{"formula": "Mn2SeTe", "sg": "R3m", "case": "spins alternating (0001) planes", "xc": "DFT (LDA)", "magnetic moment [μB per atom]": 0.00}
{"formula": "CoFe", "sg": "Pm-3m", "case": "+2% uniaxial strain along [111], other dimensions held", "xc": "DFT-PBEsol", "magnetic moment [μB per atom]": 2.23, "experimental value": "unstrained CoFe (Pm-3m): saturation moment per atom 2.4 μB (nearly complete atomic order)"}
{"formula": "Cu2 Na2 O6 Te1", "sg": "#12", "xc": "DFT-HSE06", "magnetic moment [μB per atom]": 0.00}
{"formula": "Nb1 S2 Se2 V1", "sg": "#156", "xc": "PBE+D3(BJ)", "magnetic moment [μB per atom]": 0.15}
{"formula": "B1 Fe1 Ni1", "sg": "#69", "case": "biaxially strained by -3% in the (010) plane", "xc": "SCAN", "magnetic moment [μB per atom]": 0.82}
{"formula": "Cd1 Mn1 O6 Ti2", "sg": "#26", "xc": "DFT-r2SCAN", "magnetic moment [μB per atom]": 0.00}
{"formula": "Ni2In-type FeNiGe", "case": "biaxially strained by +2.4% in the (11-20) plane", "xc": "TPSS", "magnetic moment [μB per atom]": 0.80}
{"formula": "VPtS2Se2", "case": "sheet", "xc": "DFT-PBE", "magnetic moment [μB per atom]": 0.19}
{"formula": "Cr2 Gd1 Ge2", "sg": "#139", "xc": "DFT-r2SCAN", "remark": "doubtful", "magnetic moment [μB per atom]": 2.61}
{"formula": "Ru4GeSi", "sg": "P-6m2", "xc": "AM05", "magnetic moment [μB per atom]": 0.20}
{"formula": "Fe1 Ni1", "sg": "#221", "xc": "DFT (LDA)", "magnetic moment [μB per atom]": 1.64, "experimental value": "Fe0.5Ni0.5 (alloy, Fm-3m): saturation moment per atom 1.69 μB (experimental value quoted from Swartzendruber et al.)"}
{"formula": "Fe2 Pd1", "sg": "#69", "xc": "DFT-r2SCAN", "magnetic moment [μB per atom]": 2.09}
{"formula": "Co1 Cu3", "sg": "#25", "xc": "DFT-PBEsol", "magnetic moment [μB per atom]": 0.36}
{"formula": "Mn2 O5 Sb1", "sg": "#2", "xc": "DFT-r2SCAN", "magnetic moment [μB per atom]": 0.87}
{"formula": "Co1 Fe1 Ni1 Pt1", "sg": "#47", "case": "P = 1.5 GPa", "xc": "WC", "magnetic moment [μB per atom]": 1.38, "experimental value": "Fe0.25Co0.25Ni0.25Pt0.25 (alloy, Fm-3m) at ambient pressure: saturation moment per atom 1.456 μB (50 K, isothermal magnetization curve)"}
{"formula": "CrNbS2Se2", "sg": "P2/m", "case": "-2.4% uniaxial strain along [010]", "xc": "vdW-DF2", "magnetic moment [μB per atom]": 0.42}
{"formula": "S7 Se1 V1 W3", "sg": "#156", "xc": "DFT (LDA)", "magnetic moment [μB per atom]": 0.03}
{"formula": "1T-chromium diselenide", "case": "biaxially strained by +3% in the (0001) plane", "xc": "DFT (LDA)", "magnetic moment [μB per atom]": 0.74}
{"formula": "Pb2TiNbO6", "sg": "P4/mmm", "xc": "AM05", "remark": "doubtful", "magnetic moment [μB per atom]": 0.00}
{"formula": "La2Mn2O3Se2", "sg": "I4/mmm", "case": "-3% uniaxial strain along [100]", "xc": "MS2", "magnetic moment [μB per atom]": 0.18}
{"formula": "Cu1 Li2 Ti1", "sg": "#123", "case": "P = 16 GPa", "xc": "DFT (LDA)", "remark": "doubtful", "magnetic moment [μB per atom]": 0.00}
{"formula": "CdVO3", "sg": "P4mm", "xc": "DFT-PBE", "magnetic moment [μB per atom]": 0.15, "experimental value": "CdVO3 (Pnma): net moment 0.2 μB/atom (roughly, at 2 K, by SQUID magnetometry, on a polycrystal)"}
{"formula": "Lu2Fe12P7", "sg": "P-6", "xc": "DFT-PBE", "magnetic moment [μB per atom]": 0.03}
{"formula": "vanadium(IV) sulfide", "sg": "#205", "case": "(001) in-plane biaxial strain of +2%, no out-of-plane cell relaxation", "xc": "DFT-PBEsol", "magnetic moment [μB per atom]": 0.48}